Within PET-MAD-S 1.6 (machine-learned potential), magnesite (magnesium carbonate) (ε_biax = +1.6% in the (10-10) plane) is found to have an energy difference ΔE with respect to the unstrained lattice of 3.233 meV per atom and a mean in-plane stress (negative in compression) of 3.359 GPa.
Within GGA-PBEsol, Cu (Fm-3m) (-0.8% biaxial strain in the (001) plane) is found to have an electronic density of states near the Fermi level (within about 0.2 eV) of 0.297 states/eV per atom, a Fermi-surface average of vF of 10.88 10⁵ m/s, an isotropically averaged Drude plasma energy of 9.127 eV, an ωp (basal plane) of 9.123 eV, a Drude plasma frequency for light polarized along c of 9.136 eV and a ⟨ρλ⟩ (orientational average) of 6.475 10⁻¹⁶ Ω m². As measured, unstrained Cu (Fm-3m) has a plasma energy of 8.8 eV (Drude fit to optical data), a plasma energy of 9.3 eV (bulk, Drude parameter) and a plasma energy of 9.3 eV (bulk).
antifluorite diberyllium carbide was studied in PET-OMAD-S (machine-learned potential), where its longitudinal wave velocity of the polycrystalline aggregate equals 13.95 km s⁻¹, its transverse wave speed cT in a polycrystalline solid equals 9.336 km s⁻¹ and its ΘD (elastic) equals 1612 K.
Within SCAN, sodium indate (NaInO₂) (P6₃/mmc) is found to have a calculated minimum direct energy gap of 1.305 eV. In experiments on NaInO2 (R-3m), the band gap is 3.9 eV (powder).
hexagonal diamond elemental silicon (at a pressure of 8 GPa) was studied in GGA-PBEsol, where its lowest ω_opt(Γ) (< 0 if imaginary) equals 68.08 cm⁻¹.
Within AM05, Ti₂CN (R-3m) is found to have an electronic density of states near the Fermi level (within about 0.2 eV) of 0.325 states/eV per atom and a Fermi-surface average of vF of 6.076 10⁵ m/s.
rhombohedral yttrium oxide fluoride (at a pressure of 2.5 GPa) was studied in GGA-PBE, where its atomic volume equals 13.2 Å³/atom. Measurements on YOF (R-3m) at ambient pressure find a volume of 13.10 Å³/atom (diffraction).
Within GGA-PBEsol, L11 PtCu (R-3m) (at 15 GPa) (remark: doubtful) is found to have an electronic density of states near the Fermi level (within about 0.2 eV) of 0.397 states/eV per atom.